Task: estimate the r2SCAN+rVV10 result for stibnite Sb2S3.
Answer: average volume per atom 24.7 Å³ per atom
In the lab, it shows a volume of 24.36 Å³/atom (diffraction).

Task: estimate the r2SCAN result for BaSr2O3 (No. 164).
Answer: average volume per atom 18.5 Å³ per atom

Q: What does PBE0 give for CaHf4N6 (No. 63)?
A: The average volume per atom is 12.7 Å³ per atom.

Task: estimate the r2SCAN+rVV10 result for Cu7Te4 (P-3m1).
Answer: average volume per atom 19.2 Å³ per atom
In experiments on Cu7Te4 (P3m1), the volume is 19.49 Å³/atom (diffraction).

Q: What does r2SCAN give for W3Mo13 (No. 38)?
A: The average volume per atom is 15.7 Å³ per atom.

Task: estimate the r2SCAN result for CaZr2Pd9 (No. 123).
Answer: average volume per atom 16.4 Å³ per atom

Q: What does r2SCAN give for Ba3HfTa4O15 (No. 7)?
A: The average volume per atom is 14.1 Å³ per atom.

Q: What does r2SCAN+rVV10 give for Ta8Ru (No. 139)?
A: The average volume per atom is 17.3 Å³ per atom.